Computed values

rhombohedral Sc₃AlN₄ (R-3m, #166), (11-20)-oriented surface, 4.7 Å thick
functional: SCAN
theoretical energy band gap: 0.26 eV

tetragonal LiAgCl₂ (P4/mmm, #123), (1 1 0)-oriented surface, 5.3 Å thick
functional: PBE
theoretical energy band gap: 1.76 eV

rock-salt zinc oxide
functional: HSE06
theoretical energy band gap: 2.45 eV
lab value: ZnO (P63mc): band gap = 3.2 eV (300 K)

tetragonal GaAlN₂ (P4/mmm, #123), (1 1 0)-oriented surface, 4.1 Å thick
functional: HSE06@PBE
theoretical energy band gap: 2.12 eV

rhombohedral SnGeSeTe (R3m, #160)
functional: HSE06
theoretical energy band gap: 0.33 eV

2H-aluminum nitride
functional: PBEsol
theoretical energy band gap: 3.98 eV
lab value: band gap = 6.2 eV (wurtzite, 298 K)

3C-silicon carbide (F-43m, #216), (1 1 0)-oriented surface, H-passivated thin film, t = 10.9 Å
functional: HSE06@PBE
theoretical energy band gap: 2.76 eV
lab value: bulk SiC (F-43m): band gap = 2.3 eV

orthorhombic SnSiO₄ (Cmmm, #65), (0 1 0)-oriented surface, 12.7 Å thick
functional: PBE0@PBE
theoretical energy band gap: 4.27 eV

rhombohedral ZrTaC₂ (R-3m, #166), (10-10)-oriented surface, 4.6 Å thick
functional: PBE
theoretical energy band gap: 0.00 eV

rhombohedral BiSbSeTe₂ (R3m, #160), 2D sheet, thickness of 2 layers
functional: HSEsol
theoretical energy band gap: 0.71 eV

orthorhombic PbBr₂ (lead(II) bromide) (Pnma, #62), 2D sheet, thickness of 3 layers
functional: rev-vdW-DF2
theoretical energy band gap: 2.51 eV

monoclinic CsRbGa₂S₄ (C2, #5)
functional: HSE06@PBE
theoretical energy band gap: 3.94 eV

2H-AuAlO2 (P63/mmc)
functional: HSE06@PBE
theoretical energy band gap: 1.54 eV

γ-copper(I) chloride
functional: SCAN
theoretical energy band gap: 0.98 eV
lab value: band gap = 3.4 eV

rhombohedral YScO₃ (yttrium scandate) (R3c, #161), (11-20)-oriented surface, 11.1 Å thick
functional: LDA
theoretical energy band gap: 3.61 eV
lab value: YScO3 (amorphous): band gap = 6.0 eV (film)

monoclinic HfTiN₂Cl₂ (P2₁/m, #11)
functional: HSE06
theoretical energy band gap: 2.14 eV